Computed values

[r2SCAN] lithium hexafluorotitanate (Li2TiF6) (P-31m): bulk modulus = 68 GPa
[r2SCAN+U] CoV2O4 (I41/amd): bulk modulus = 187 GPa [measured: CoV2O4 (cubic normal spinel, paramagnetic, Fd-3m): bulk modulus = 178.5 GPa (powder, 295 K, synchrotron XRD in diamond anvil cell)]
[r2SCAN] TiIrSn (F-43m): bulk modulus = 158 GPa
[r2SCAN] Ce3ZrO8 (P4/mmm): bulk modulus = 206 GPa
[r2SCAN] PbCd4HfO8 (P2/m): bulk modulus = 146 GPa
[r2SCAN] TaV3Ru2B4 (Amm2): bulk modulus = 273 GPa
[r2SCAN+rVV10] BaZr2N3I (P4/nmm): bulk modulus = 54 GPa
[r2SCAN] ordered Ba0.5Sr0.5TaO3 (Fm-3m): bulk modulus = 199 GPa
[r2SCAN] Rh2VSn (Fm-3m): bulk modulus = 194 GPa
[PBE] EuCrO3 (Pm-3m): bulk modulus = 184 GPa
[r2SCAN] RuIr2B2 (R3m): bulk modulus = 318 GPa
[r2SCAN] ZrPtCuIn (F-43m): bulk modulus = 156 GPa
[PBE] LaIr3Si2 (Imma): bulk modulus = 192 GPa
[r2SCAN] NbO2 (P21/c): bulk modulus = 229 GPa [measured: NbO2 (phase not stated): bulk modulus = 236 GPa (298 K, adiabatic)]
[r2SCAN] VMnB4 (P-6m2): bulk modulus = 241 GPa
[r2SCAN] Yb3YMg3Al (R-3m): bulk modulus = 39 GPa
[r2SCAN] SrNiIrSb2 (P4/nmm): bulk modulus = 99 GPa
[r2SCAN] CuBe4Al (P63mc): bulk modulus = 132 GPa
[r2SCAN] NaRhP (P4/nmm), no spin: bulk modulus = 66 GPa
[r2SCAN] BiMg2AlO6 (R3): bulk modulus = 161 GPa
[r2SCAN] LiAsF4 (C2): bulk modulus = 9 GPa
[PBE] C14 Laves phase DyMg2: bulk modulus = 43 GPa
[r2SCAN] Hf2(CN2)N2 (Immm): bulk modulus = 145 GPa
[r2SCAN] LuW4N (I4/mmm): bulk modulus = 271 GPa
[PBE] GdCuZn (Imm2): bulk modulus = 68 GPa
[r2SCAN+U] CaV2O6 (C2/m): bulk modulus = 34 GPa [measured: bulk modulus = 49.1 GPa (powder, high-pressure synchrotron X-ray diffraction)]
[PBE] MoOsB (Pnma): bulk modulus = 321 GPa
[r2SCAN] Sc3RuIn2 (P-3m1), no spin: bulk modulus = 99 GPa
[r2SCAN+rVV10] NaMn3O6 (Cmcm): bulk modulus = 71 GPa
[r2SCAN] EuRhAs (Pnma): bulk modulus = 81 GPa
[r2SCAN+rVV10] PdTi2O6 (P-31m): bulk modulus = 71 GPa
[r2SCAN+rVV10] AgCuI2 (I-42d): bulk modulus = 39 GPa